First-principles data

compound & space group & system & functional & remark & cell volume per atom [Å^3/atom] & experiment \\
\hline
Ni6TiZr & Cmmm & - & PBEsol & - & 12.0 & - \\
CaMgO2 & P3_121 & - & HSE06 & - & 13.9 & - \\
Bi4P2Se3 & P-3m1 & - & HSE06+D3 & - & 26.9 & - \\
BaCoPtP2 & I-4m2 & - & vdW-DF2 & - & 21.7 & - \\
Sn2As2Te5 & P-3m1 & +1% biaxial strain in the (0001) plane & r2SCAN+rVV10 & - & 29.9 & - \\
Al10NbW & P312 & - & r2SCAN & - & 15.5 & - \\
kesterite Ag2GeS4Zn & - & - & PET-OMat-S (machine-learned potential) & - & 22.1 & - \\
MoNi2 & Fd-3m & - & HSE06 & doubtful: a missing or small moment may come from starting with too little spin, or none & 11.8 & - \\
AgCu & Fd-3m & - & LDA & - & 13.7 & - \\
LiScSn2O6 & R3 & -2.4% uniaxial strain along [0001] & PBEsol & - & 11.3 & - \\
Mo3TaTi & I4mm & - & HSE06 & - & 15.9 & - \\
PbSeSn4Te4 & I4mm & - & r2SCANh & - & 32.3 & - \\
Mo4TaTi3 & Pmmm & - & PBEsol & - & 15.6 & - \\
B2FeMn & Amm2 & biaxial ε∥ = +4.5%, (001) plane & r2SCAN & - & 8.9 & - \\
As2Ca2CdMgSb2Sr2 & Cm & - & LDA & - & 27.5 & - \\
As4CaMg5 & P-3m1 & - & HSE12 & - & 22.2 & - \\
Pb2SSe & C2/m & -3% biaxial strain in the (001) plane & PET-OMAD-S (machine-learned potential) & - & 26.2 & - \\
wolframite InO4Ta & - & - & r2SCAN & - & 12.1 & volume = 11.98 Å³/atom (diffraction) \\
HfMoS2Te2 & P3m1 & - & vdW-DF & - & 26.1 & - \\
As3In4P & Pmm2 & - & PBEsol & - & 27.5 & - \\
Ga2AlP2Sb & I-4m2 & at 1.5 GPa & PBEsol & - & 22.3 & - \\
Na2SrOsO6 & Fm-3m & - & PBEsol & - & 15.1 & - \\
CsP3Zn4 & P4/mmm & - & MACE-MPA-0 (machine-learned potential) & - & 22.2 & volume = 21.56 Å³/atom (200 K, diffraction) \\
Hf2SSe7Ti2 & P3m1 & biaxial ε∥ = -1%, (0001) plane & HSE06+D3(BJ) & - & 21.4 & - \\